Simulation summary

r2SCAN run on strontium niobium oxide SrNb2O6 (space group C2/m) finished: calculated Eg^dir = 4.096 eV; vs expt.: SrNb2O6 (P21/c): band gap = 4.18 eV (powder, UV-vis diffuse reflectance absorption edge)
r2SCAN run on Ga2Al2As3Sb (space group C2), biaxially strained by -2% in the (001) plane (remark: without LO-TO splitting) finished: ω_max(Γ) = 367 cm^-1
r2SCAN run on Ga3P2As (space group I-4m2), on the lattice of Al3P2As finished: average nearest-neighbor distance = 2.389 Å, mean distance between the gallium site and the 4 closest atoms = 2.399 Å
GFN1-xTB (tight binding) run on MnP-type NiSi, [100] axis strained uniaxially by +2% (remark: doubtful: it relaxed to a cell whose proportions differ from the given one's by over 8%) finished: strain energy per atom = 1.232 meV per atom, axial stress under uniaxial loading (tensile positive) = 1.671 GPa
r2SCAN run on SnSiO4 (space group Cmmm), biaxially strained by -3% in the (001) plane finished: maximum first-shell Sn–neighbour separation r_max = 2.012 Å, out-of-plane strain ε⊥ for the (001) orientation = 2.208 %
mBEEF run on gallium aluminum nitride Ga3Al2N5 (space group I-4m2), under 2 GPa finished: calculated band gap = 3.0 eV; vs expt.: Al0.4Ga0.6N (alloy, wurtzite, P63mc): band gap = 4.22 eV (film, 295 K, optical transmission)
PBEsol run on intermetallic MnFe2Ni (space group I4/mmm), biaxially strained by +1% in the (001) plane (remark: doubtful) finished: lattice constant a = 3.489 Å, unit-cell parameter c = 7.081 Å, density ρ = 8.681 g/cm³, average nearest-neighbor distance = 2.467 Å, shortest Fe–X distance (X in the first shell) = 2.467 Å, maximum first-shell Fe–neighbour separation r_max = 2.485 Å
PBEsol run on intermetallic LiZnSn (space group F-43m) finished: Debye temperature from elastic wave velocities = 174.6 K
PET-OMAD-S+D3(BJ) (machine-learned potential) run on yttrium silver telluride YAgTe2 (space group P-3m1) finished: single-crystal elastic constant C44 = 31.07 GPa, νH = 0.311, longitudinal wave velocity of the polycrystalline aggregate = 3.664 km/s, transverse acoustic velocity vT in polycrystalline form = 1.918 km/s, Debye temperature from elastic wave velocities = 215.5 K
r2SCAN run on titanium molybdenum gallium carbide TiMo2GaC2 (space group P63/mmc) finished: volume per atom = 12 Å³ per atom
PBEsol run on scandium indium sulfide Sc2In2S (space group R-3m), [11-20] axis strained uniaxially by -1.5% finished: frequency of the lowest Γ-point optical mode (negative values denote imaginary frequencies) = 47.41 cm^-1
PBEsol run on barium indium oxide Ba3In2O6 (space group I4/mmm), [110] axis strained uniaxially by -1% finished: volume per atom = 17 Å³ per atom; vs expt.: unstrained Ba3In2O6 (I4/mmm): volume = 17.29 Å³/atom (diffraction)
LDA run on magnesium zirconium indium carbide MgZr4InC2 (space group P-6m2) finished: density of electronic states g(E) within roughly 0.2 eV on either side of the Fermi level = 0.617 states/eV per atom
r2SCAN run on MgAg2GeSe4 (space group I-4) finished: formation energy per atom = -0.6 eV per atom
PET-OMat-S+D3(BJ) (machine-learned potential) run on zinc-blende BN, shear strain of +2.25% between the [110] and [001] directions finished: average lattice thermal conductivity at room temperature = 786.6 W/m·K, average lattice thermal conductivity of the isotopically pure crystal at room temperature = 1625 W/m·K; vs expt.: unstrained BN (cubic, F-43m): thermal conductivity = 6 W/(cm K) (polycrystal)
r2SCAN run on intermetallic PtNi2Pb (space group I-4m2), using the PtNi2Ga cell parameters (remark: without LO-TO splitting) finished: ω_max(Γ) = 278 cm^-1
PBEsol run on cadmium oxide CdO (space group Fm-3m), [001] axis strained uniaxially by -0.8% (remark: without LO-TO splitting) finished: ω_max(Γ) = 276 cm^-1; vs expt.: unstrained CdO (rocksalt, Fm-3m): highest zone-centre phonon = 262 cm⁻¹ (infrared measurements)
GFN1-xTB (tight binding) run on In5GaP5Bi (space group Pmm2) (remark: without LO-TO splitting) finished: ω_max(Γ) = 343 cm^-1
PBEsol run on K2Ag2ZrSe4 (space group C2/m) finished: Hill shear modulus = 19.67 GPa, VRH-averaged elastic modulus E = 50.05 GPa, νH = 0.272, longitudinal wave velocity of the polycrystalline aggregate = 3.453 km/s, transverse acoustic velocity vT in polycrystalline form = 1.932 km/s, Debye temperature from elastic wave velocities = 220.3 K
PBEsol run on lithium copper gallium selenide LiCuGa2Se4 (space group I-4), [110] axis strained uniaxially by -0.75% (remark: doubtful) finished: static dielectric constant κ = 11
r2SCAN run on CdHgZn2S4 (space group P-42m) (remark: without LO-TO splitting) finished: ω_max(Γ) = 306 cm^-1
r2SCAN run on Pd5Ge2Si3 (space group P4/mmm), using the Ru5Ge2Si3 cell parameters finished: average nearest-neighbor distance = 2.526 Å, first-shell ⟨d⟩ at the Pd site = 2.712 Å
LAK run on zirconium titanium platinum silicide ZrTiPt2Si2 (space group P-4m2), biaxially strained by -4.5% in the (001) plane finished: volume per atom = 18 Å³ per atom
HSE06+D3(BJ) run on NbPtS2Se2 (space group P-3m1) finished: calculated band gap = 0.0 eV